Crystal	Space group	Case	Functional	Remark	Result	measured
NiFeCl4	Cmmm, orthorhombic	-	optB88-vdW	-	calculated energy gap 0.00 eV	-
WMoSe4	-	sheet	PBE	-	valence band maximum below the vacuum level 5.15 eV	-
ZrCrN2	P-3m1	on the lattice of ZrMoN2	PBE	-	magnetic moment 0.59 μB per atom	-
Na2YTe2F	Cmmm	-	GW (G0W0 from PBE)	-	calculated minimum direct band gap 2.324 eV	-
MoNb	P2/m, monoclinic	-	AM05	-	DOS near EF (about ±0.2 eV) 0.632 states/eV per atom	-
Co2NiSiGe	P3m1, trigonal	+4.5% [11-20]/[0001] shear strain	PET-MAD-S 1.6 (machine-learned potential)	-	strain-induced change in total energy 4.877 meV per atom; shear stress σs 2.907 GPa	-
CaSr2F6	Immm, orthorhombic	ε_biax = +2.4% in the (001) plane	PBEsol	-	length of lattice vector a 4.094 Å; cell length b 5.793 Å; c-axis lattice parameter 11.71 Å; mass density 3.937 g/cc; average nearest-neighbor distance 2.409 Å; smallest first-neighbour distance of fluorine 2.365 Å	-
Li2PbTa2O7	I4/mmm	-	PBE	-	effective mass of electrons 0.46 m_e	-
SnSi2	I4/mmm, tetragonal	-	GFN1-xTB (tight binding)	-	volume 16.7 Å3/atom	-
GeSi3	P3m1, trigonal	ε_biax = +1% in the (10-10) plane	PBEsol0	-	calculated minimum direct band gap 2.105 eV	-
Ag	-	-	PBE	-	volume 17.8 Å3/atom	volume = 17.05 Å³/atom (293 K, diffraction)
Zr2ScKO6	Amm2, orthorhombic	-	TPSS	doubtful: it includes the strain energy of another functional's geometry	E_f -3.09 eV atom⁻¹	-